Calculated properties

Task: estimate the WC result for GaB3N2As2 [Pmm2] (remark: doubtful: it includes the strain energy of another functional's geometry).
Answer: ΔHf 0.04 eV/atom

Task: estimate the SevenNet-0 (machine-learned potential) result for PbZn2SeTe2 [Cm].
Answer: average volume per atom 31.9 Å³ per atom

Q: What does PET-OMat-S (machine-learned potential) give for CoPtNi6Si8 [Pm] (remark: without LO-TO splitting)?
A: The highest-frequency Γ mode without LO–TO splitting is 432 1/cm.

Q: What does PBE give for Ru2Ni2GeSi3 [Pm]?
A: The density of states N(E) averaged over approximately EF ± 0.2 eV is 0.348 states/eV per atom.

Task: estimate the WC result for PbSbAsO6 [P312] ((0001) biaxial strain, ε = +2%).
Answer: computed electronic band gap 1.41 eV

Measurements on BaCuSeF (P4/nmm) find a = 4.239, c = 9.122 Å.
Task: estimate the LDA result for BaCuSeF [P4/nmm].
Answer: unit-cell edge length a 4.120 Å, unit-cell edge length c 8.930 Å, mass density 6.549 g cm⁻³ and average distance from each atom to its closest neighbor 2.522 Å

Task: estimate the PBEsol result for Cs2ThF6 [P-62m].
Answer: me* 0.98 m₀

Task: estimate the HSE03 result for KBiZr2O6 [P4/mmm].
Answer: computed electronic band gap 3.19 eV

Q: What does PBE+D3(BJ) give for CdMgAsCl [P3m1]?
A: The average volume per atom is 27.7 Å³ per atom.

Q: What does PET-OMat-S (machine-learned potential) give for MgCuPCl [P4/mmm]?
A: The lowest zone-center optical phonon frequency (negative if imaginary) is 64.13 1/cm.

Task: estimate the SevenNet-l3i5 (machine-learned potential) result for ScTaIn2As2 [F222] ((001) biaxial strain, ε = +0.75%).
Answer: strain energy per atom 1.027 meV atom⁻¹ and half-trace of the in-plane stress tensor (compression negative) 1.102 GPa

Task: estimate the PBE result for a sheet of zirconium ditelluride (ZrTe2) (uniaxially strained by +1% along a shortest lattice vector, transverse dimensions unchanged).
Answer: density of states N(E) averaged over approximately EF ± 0.2 eV 0.286 states/eV per atom, strain energy per atom 0.228 meV atom⁻¹ and uniaxial stress (tension positive) 0.335 N/m

Task: estimate the PET-OMat-S (machine-learned potential) result for Nb4C3N [P-6m2].
Answer: average volume per atom 11.6 Å³ per atom

Q: What does WC give for Zn4VN4 [P-43m] (at a pressure of 10 GPa)?
A: The magnetic moment per atom is 0.10 μ_B/atom.

Task: estimate the PBE result for Au2AgSn3 [R-3c].
Answer: average volume per atom 23.9 Å³ per atom

Q: What does r2SCAN+rVV10 give for SnReSe4 [P2/m] (at 1 GPa)?
A: The density of states N(E) averaged over approximately EF ± 0.2 eV is 0.477 states/eV per atom, the near-EF spin polarization is -17.80 % and the largest atomic spin magnetic moment is 0.626 Bohr magnetons.

Task: estimate the rev-vdW-DF2 result for boron nitride (BN) [Fmm2].
Answer: lowest zone-center optical phonon frequency (negative if imaginary) 743.2 1/cm

Task: estimate the PBE result for CdZnSe2 [Pmn21] (remark: without LO-TO splitting).
Answer: highest-frequency Γ mode without LO–TO splitting 201 1/cm

Task: estimate the Stillinger-Weber (force field) result for Hg5Se4Te [I-4m2] (ε_[001] = -2%, uniaxial).
Answer: strain energy per atom 1.266 meV atom⁻¹ and tension-positive uniaxial stress -0.693 GPa

Q: What does r2SCAN give for Hf3Zr [Pmm2] ((010) biaxial strain, ε = -2.4%)?
A: The density of states N(E) averaged over approximately EF ± 0.2 eV is 0.702 states/eV per atom and the average electron speed at the Fermi level is 3.586 10⁵ m/s.

Q: What does r2SCAN give for Na2TaNbO6 [R3]?
A: The ΔHf is -2.86 eV/atom.

Task: estimate the PBEsol result for LiCo2O3 [C2/c].
Answer: mass density 5.768 g cm⁻³, average distance from each atom to its closest neighbor 1.948 Å, unit-cell edge length a 5.006 Å, unit-cell parameter b 8.601 Å, unit-cell edge length c 9.432 Å and conventional unit cell angle β 101.5 deg

Task: estimate the LDA result for PbSnS3 [R3m].
Answer: bulk modulus K 46 GPa

Task: estimate the PET-OMat-S (machine-learned potential) result for CaMnSSe [Cm] (ε_[100] = +1.6%, uniaxial).
Answer: strain energy per atom 1.167 meV atom⁻¹ and tension-positive uniaxial stress 1.008 GPa

Task: estimate the PBE0 result for cubic perovskite cesium lead bromide (ε_[111] = -0.8%, uniaxial).
Answer: computed electronic band gap 2.96 eV

Q: What does MS2 give for SnPbGe2 [P-4m2] (remark: doubtful: it includes the strain energy of another functional's geometry)?
A: The ΔHf is 0.16 eV/atom.

Q: What does GLLB-SC give for Ba4HfZr3O12 [Im-3m] ((001) biaxial strain, ε = +2%)?
A: The me* is 0.58 m₀.

Q: What does GLLB-SC give for a sheet of WMoS3Se (ΔL/L0 = +1.6% along the in-plane direction orthogonal to a shortest lattice vector, other dimensions clamped)?
A: The me* is 0.37 m₀.

Task: estimate the GW (G0W0@PBE) result for KLiHI [P4mm].
Answer: computed electronic band gap 5.71 eV

Task: estimate the GLLB-SC result for CdZnS2 [P3m1] ((0001) biaxial strain, ε = +1.5%).
Answer: me* 0.18 m₀

Task: estimate the PBE result for Pb3SSeTe [I4mm].
Answer: direction-averaged hole mass mh (harmonic mean) 0.224 m₀

Task: estimate the PBE result for B20 CoSi [P213] (+2% uniaxial strain along [001]).
Answer: lowest zone-center optical phonon frequency (negative if imaginary) 179.7 1/cm